Simulation summary

SevenNet-l3i5+D3(BJ) (machine-learned potential) run on MgPbBr4 (P2/m) finished: volume per atom = 30.8 Å³/atom
HSE run on NaErSe2 (R-3m) finished: volume per atom = 25.4 Å³/atom
GGA-PBEsol run on AgRhSnS4 (Imma) finished: hole effective mass (harmonic mean over directions) = 0.738 m₀, VRH shear modulus G = 33.97 GPa, Young's modulus (Voigt–Reuss–Hill average) = 90.55 GPa, Poisson's ratio νH in the Hill approximation = 0.333, polycrystalline longitudinal elastic wave velocity vl = 4.970 km s⁻¹
r²SCAN run on TaSnSe2 (P-6m2), -0.75% uniaxial strain along [1-100] finished: average lateral strain = 0.160 %
WC run on ordered Sr0.8Ca0.2S (I4/mmm) finished: volume per atom = 26.1 Å³/atom
GGA-PBEsol run on Hf4Al2Si3Ge (Cm) finished: D(E) averaged from about 0.4 eV below to about 0.4 eV above EF = 0.398 states/eV per atom, max. Γ phonon freq. (computed cell) = 437.3 1/cm, E_mix (ref. Hf2AlSi2 and Hf2AlGe2, both Immm) = 3.526 meV/atom
BEEF-vdW run on Hf2PdCu2 (I4/mmm) finished: D(E) averaged from about 0.2 eV below to about 0.2 eV above EF = 0.972 states/eV per atom
PET-OMAD-S (machine-learned potential) run on InGa5Al2Sb8 (R3m) finished: bulk modulus = 47 GPa
MACE-MPA-0 (machine-learned potential) run on Li2TlPO4 (I-42m) finished: VRH shear modulus G = 11.48 GPa, Young's modulus (Voigt–Reuss–Hill average) = 32.14 GPa, elastic constant C11 = 79.80 GPa, elastic constant C12 = 59.39 GPa, elastic constant C13 = 32.74 GPa, elastic constant C33 = 77.22 GPa
r2SCAN+D3(BJ) run on ZrTi2Te6 (P-31m) (remark: without LO-TO splitting) finished: highest-frequency Γ mode without LO–TO splitting = 256 1/cm
HSE run on NiGe2 (Fm-3m) finished: max. Γ phonon freq. (computed cell) = 239.7 1/cm
BLYP run on BaLiSi (P63/mmc) finished: volume per atom = 30.6 Å³/atom
HSE run on PtIr2Si4 (R-3m), at 3 GPa finished: D(E) averaged from about 0.2 eV below to about 0.2 eV above EF = 0.287 states/eV per atom
GW (G0W0@r2SCAN) run on ZrTi2Ni3Si3 (P3m1), +3% biaxial strain in the (0001) plane finished: calculated lowest direct bandgap = 1.471 eV
PET-OMat-S (machine-learned potential) run on Mn2CoPt9 (P-3m1) (remark: not the ground state) finished: VRH shear modulus G = 73.33 GPa, Young's modulus (Voigt–Reuss–Hill average) = 196.7 GPa, elastic constant C11 = 323.5 GPa, elastic constant C12 = 158.8 GPa, elastic constant C13 = 140.2 GPa, elastic constant C33 = 336.2 GPa
r²SCAN run on AgCu5 (P4/mmm) finished: E_f = 0.06 eV per atom
r2SCAN+rVV10 run on Ca3GeO5 (P-43m) finished: volume per atom = 14.2 Å³/atom
r²SCAN run on Mn3GaN (P4/mmm) (remark: not the ground state) finished: calculated energy gap = 0.00 eV
PET-OMat-S (machine-learned potential) run on NiSi (P6_3/mmc) finished: volume per atom = 15.3 Å³/atom; vs experiment: NiSi (Pnma): volume 12.15 Å³/atom (diffraction)
HSE run on RbLiZrF6 (P312) (remark: without LO-TO splitting) finished: highest-frequency Γ mode without LO–TO splitting = 582 1/cm
GGA-PBEsol run on Ba2LaNbO6 (C2/m) finished: low-frequency dielectric constant = 49.5; vs experiment: static permittivity 45 (Hakki-Coleman resonator)
PBEsol+SOC run on FeRh3Al2 (P4/mmm), -3% uniaxial strain along [100] finished: D(E) averaged from about 0.2 eV below to about 0.2 eV above EF = 0.500 states/eV per atom, maximum spin magnetic moment on a single atom = 3.105 μB, largest absolute orbital contribution to an atom's magnetic moment = 0.064 μB
PET-OMAD-S+D3(BJ) (machine-learned potential) run on CS2 (Cmce), at 1.5 GPa (remark: doubtful: it relaxed to a cell whose proportions differ from the given one's by over 8%) finished: frequency of the lowest Γ-point optical mode (negative values denote imaginary frequencies) = 53.59 1/cm
PBEsol+D3(BJ) run on Sr2CaSe3 (P-3m1) finished: calculated energy gap = 2.33 eV